Calculated properties

* tetragonal Lu$_{16}$TaV$_{15}$O$_{64}$ (space group I$\bar{4}$m2): r²SCAN calculated band gap 3.4 eV
* triclinic LiVO$_3$ (space group P$\bar{1}$): TASK calculated band gap 3.8 eV [observed: LiVO3 (C2/c): band gap 3.1 eV (powder, 295 K, diffuse reflectance)]
* Mg2CdWO6 (space group P21): an optimally tuned hybrid with spin-orbit coupling calculated band gap 4.9 eV
* RbInTe2 (space group I4/mcm): DD-r2SCANH with spin-orbit coupling calculated band gap 2.0 eV
* monoclinic La$_2$Ni$_2$O$_5$ (space group C2/c): HSE06 calculated band gap 3.5 eV
* InVO$_4$-V: HSE06 calculated band gap 3.0 eV
* Mg2Sn3O8 (space group P63mc): HSE06 calculated band gap 4.0 eV
* orthorhombic Rb$_2$SiSb$_2$ (space group Ibam): HSE06 calculated band gap 1.2 eV
* orthorhombic HgGeTe (space group Imm2): HSE06 calculated band gap 0.0 eV
* Mg2HgS3 (space group Cc): r2SCAN+rVV10 calculated band gap 2.2 eV
* trigonal ordered Cd$_{0.25}$Zn$_{0.75}$O (space group P3m1): DD-RSH-CAM with spin-orbit coupling calculated band gap 2.6 eV [observed: Cd0.25Zn0.75O (alloy, P63mc): band gap 2.46 eV (film, near-band-edge luminescence)]
* yavapaiite-type BaTi(PO$_4$)$_2$: r²SCAN calculated band gap 3.1 eV [observed: BaTi(PO4)2 (phase not stated): band gap 3.8 eV (298 K)]
* orthorhombic LaAuTe$_2$ (space group Pbcm): r²SCAN calculated band gap 1.1 eV
* cubic KMgBO$_3$ (space group P2$_1$3): an optimally tuned hybrid calculated band gap 8.4 eV
* orthorhombic Sc$_5$As$_4$Te (space group Immm): r²SCAN calculated band gap 0.0 eV
* Zn2SiTe4 (space group I-4): HSE06 calculated band gap 1.6 eV
* rhombohedral SnTe$_7$S$_{16}$ (space group R$\bar{3}$m): HSE06+D3 calculated band gap 0.9 eV
* triclinic Bi$_8$In$_3$Nb$_4$MoO$_{28}$ (space group P1): HSE06 calculated band gap 1.5 eV
* Ga2TeSe2 (space group Cc): HSE06 calculated band gap 1.1 eV
* trigonal Mn$_2$HfS$_6$ (space group P$\bar{3}$m1): HSE06 calculated band gap 0.2 eV
* triclinic Ag$_{24}$RhP$_7$Te$_{32}$ (space group P1): HSE06 calculated band gap 0.5 eV
* monoclinic Ba$_5$GeTa$_{36}$O$_{96}$ (space group C2): HSE06 calculated band gap 3.3 eV
* rhombohedral PbMgF$_6$ (space group R$\bar{3}$): HSE06 calculated band gap 5.4 eV
* willemite (Zn$_2$SiO$_4$): r²SCAN calculated band gap 3.5 eV [observed: band gap 5.4 eV (willemite)]